First-principles data

Compound & Space group & measured & Method & Result \\
\hline
Ge1 Na1 O6 Si1 V1 & C2 & - & r2SCAN+U & volume per atom 11.2 Å³ per atom \\
H4 Sn1 & I-42m & - & rev-vdW-DF2 & volume per atom 16.3 Å³ per atom \\
Cd1 Cl2 I1 Tl1 & C2/c & - & r2SCAN+rVV10 & E_compound − E_competing phases 47 meV per atom \\
LaBi3O4Te2 & C2/m & - & r2SCAN+D4 & calculated density 8.74 g/cc \\
Zr6NiTe2 & P-62m & - & r2SCAN & calculated density 7.48 g/cc; E_compound − E_competing phases -52 meV per atom; crystal binding energy relative to isolated atoms 5.47 eV/atom; DOS at the Fermi level 0.50 per eV per atom \\
Bi2 Cs2 Li1 Y1 & P4_2/nmc & - & HSE06 & calculated minimum direct energy gap 1.85 eV \\
Mn1 O16 Te1 Ti6 & Cmmm & - & r2SCAN+U & net magnetic moment μ 0.00 μB/atom \\
Cu1 F4 K1 & C2/m & - & HSE06 & calculated minimum direct energy gap 4.27 eV \\
Cs1 Te2 Y1 & P6_3/mmc & - & a Pourbaix diagram (r2SCAN+rVV10, with tabulated energies of ions and oxides) & maximum fraction of atoms other than O and H dissolved or released as gas at pH 1 between −0.7 and 0.7 V 100 %; V(O-containing solid products)/V(parent) at maximum ΔG_pbx over −0.7 to 0.7 V, pH 1 0.0; max. ΔG_pbx (pH 1, −0.7 to 0.7 V) 2.12 eV/atom \\
Cr1 F6 Li1 Mn1 & P-31c & - & r2SCAN & calculated minimum direct energy gap 3.51 eV \\
In1 Li3 & C2/m & - & PBE & enthalpy of formation -0.25 eV/atom \\
Ba1 Hf2 O6 Sr1 & I-42m & - & HSE06 & calculated minimum direct energy gap 5.50 eV \\
BaSrAl4O8 & Imm2 & - & r2SCAN & calculated density 3.96 g/cc; E_compound − E_competing phases -14 meV per atom; crystal binding energy relative to isolated atoms 6.26 eV/atom \\
Mn3CuC & Pm-3m & - & PBE & enthalpy of formation 0.10 eV/atom \\
Cu2 O2 Pb1 & C2/c & - & r2SCAN+rVV10 & shear modulus 20 GPa; Young modulus 55 GPa \\
Rh3 Te6 Ti1 & P-31c & - & PBEsol & enthalpy of formation -0.51 eV/atom \\
Ag1 Te1 Tl1 & P6_3/mmc & - & PBE & net magnetic moment μ 0.00 μB/atom \\
cubic Rb2GeF6 & Fm-3m & - & HSE06 & calculated E_gap 8.87 eV \\
Li8 S7 Sb2 & P2 & - & HSE06 & calculated minimum direct energy gap 2.86 eV \\
LiCuS & Pnma & - & HSE06 & calculated minimum direct energy gap 2.05 eV \\
Cl1 In1 & Fm-3m & Cl1 In1 (P213): density 4.19 g/cm³ (yellow form), cohesive energy 2.95 eV per atom & r2SCAN+rVV10 & calculated density 3.96 g/cc; E_compound − E_competing phases 96 meV per atom; crystal binding energy relative to isolated atoms 2.89 eV/atom \\
Mg3 Ni1 O4 & P2/c & - & r2SCAN+U & largest atom-resolved magnetic moment 1.69 μ_B; magnetization 0.00 T; energy gain of the FM state over the most stable alternative spin configuration -1 meV per magnetic atom \\
MgV3O4 & R-3m & - & r2SCAN+U & net magnetic moment μ 0.00 μB/atom \\
As1 Eu1 Na1 & P-62m & - & r2SCAN & largest atom-resolved magnetic moment 6.90 μ_B; magnetization 1.05 T; magnitude of the spin polarization at the Fermi level 100 %; energy gain of the FM state over the most stable alternative spin configuration 3 meV per magnetic atom \\
TiNbAs & Pnma & - & r2SCAN & volume per atom 16.7 Å³ per atom \\
I6 Nb2 Se1 & P-1 & - & r2SCAN+rVV10 & volume per atom 35.6 Å³ per atom \\
Cl2 Cs1 I4 Nb1 & C2/m & - & HSEsol & calculated minimum direct energy gap 1.63 eV; calculated density 4.23 g/cc \\
Pb2BrClF2 & P21/m & - & r2SCAN & enthalpy of formation -1.94 eV/atom \\
Cr1 Fe3 O6 & Cm & - & r2SCAN linear response & θCW (linear response) -1369 K \\
Fe2CoSi & P-43m & Fe2CoSi (F-43m): saturation moment per atom 1.3 μB (polycrystal, 1.8 K, SQUID magnetometry) & r2SCAN & net magnetic moment μ 1.42 μB/atom \\
Co1 Gd1 Sn1 & Pnma & - & PBE & calculated density 9.06 g/cc; E_compound − E_competing phases 32 meV per atom; crystal binding energy relative to isolated atoms 4.42 eV/atom; DOS at the Fermi level 0.83 per eV per atom \\
TaVW & I4mm & - & r2SCAN & bulk elastic modulus 232 GPa \\